{"formula": "Sr₂MgGa₃ intermetallic", "sg": "Fmmm", "xc": "r2SCAN", "Ga–Ga nearest-neighbor distance [angstrom]": 2.59, "nearest-neighbour bond length d(Mg–Ga) [angstrom]": 2.75, "nearest-neighbour bond length d(Sr–Ga) [angstrom]": 3.36, "nearest-neighbour bond length d(Sr–Mg) [angstrom]": 3.41}
{"formula": "Cs₅CoO₂Te", "sg": "P4/mmm", "xc": "r2SCAN+rVV10", "ab-plane hole mass [m_0]": 13}
{"formula": "CsCl-type LaIn", "sg": "Pm-3m", "xc": "r2SCAN", "optical reflectivity R at 450 nm [%]": 57, "optical reflectivity R at 550 nm [%]": 62, "optical reflectivity R at 633 nm [%]": 56, "optical reflectivity R at 650 nm [%]": 57}
{"formula": "Ce₂CoSi₃ (cerium cobalt silicide)", "sg": "P6/mmm", "xc": "r2SCAN", "volume per atom [A^3/atom]": 19.6, "lab value": "volume = 19.89 Å³/atom (diffraction)"}